Simulation summary

## mercury peroxide (HgO₂) in Pa3̄
DFT-LDA results
V/N: 13 A^3/atom
observed: HgO2 (Pbca): volume 14.62 Å³/atom (diffraction)

## AuAgIn3Sn in Pmm2, at 1.5 GPa
r²SCAN results
V/N: 24 A^3/atom